LiBiO3 (R-3c), (11-20) surface, 10.9 Å film
functional: HSE06@PBE
calculated band gap: 1.08 eV
experiment: bulk LiBiO3 (Pccn): optical gap 1.8 eV (diffuse reflectance)

α-OPb, 2D slab, 1 layer thick
functional: DFT-r2SCAN
calculated band gap: 3.12 eV
experiment: bulk OPb (tetragonal, P4/nmm): band gap 1.9 eV (indirect)

In3AlAs4 (Cm), (010) surface, 4.2 Å film
functional: DFT (LDA)
calculated band gap: 1.51 eV

Al2CS (R3m), (11-20) face, 6.8 Å thick film
functional: DFT-PBEsol
remark: doubtful: the gap is so narrow that the bands may be crossed or inverted
calculated band gap: 0.13 eV

BN (Fmm2)
functional: DFT (LDA)
calculated band gap: 3.28 eV
experiment: BN (hexagonal, P63/mmc): band gap 6.0 eV

HfO2 (P42/nmc)
functional: HSE06@PBE
calculated band gap: 6.44 eV
experiment: HfO2 (amorphous): band gap 5.7 eV (electron energy loss spectroscopy)

AsCu2 (P4/nmm), (001) face, 11.9 Å thick film
functional: LDA (VWN)
calculated band gap: 0.00 eV

CdCu2S4Ti (I-42m), (100) face, 5.4 Å thick film
functional: DFT-r2SCAN
calculated band gap: 1.50 eV

ordered Sn0.5Si0.5O2 (C2221)
functional: HSE06@PBE
calculated band gap: 4.86 eV

Al2NP (P-4m2), (100) face, 12.4 Å thick film
functional: DFT-r2SCAN
calculated band gap: 0.97 eV

SbSn2 (P2)
functional: DFT-PBEsol
calculated band gap: 0.00 eV

orthorhombic tridymite (SiO2) (C2221), (110) surface, 8.7 Å film
functional: DFT-PBEsol
calculated band gap: 5.18 eV
experiment: bulk SiO2 (amorphous, fused silica): band gap 9.0 eV (298 K)

jadeite (AlNaO6Si2) (C2/c)
functional: DFT-HSE06
calculated band gap: 7.08 eV

wurtzite AsIn (P63mc), (10-10) face, 18.7 Å thick film
functional: PBE0+D3(BJ)
calculated band gap: 1.57 eV
experiment: AsIn (wurtzite, P63mc): band gap 0.48 eV (nanostructure, 10 K, polarized photocurrent spectroscopy)

Co, (111) thin film, film thickness ~8 Å
functional: DFT-PBE
calculated band gap: 0.00 eV

BiI2LaO2 (P4mm), 2D slab, thickness of 3 layers
functional: HSE06@PBE
calculated band gap: 1.56 eV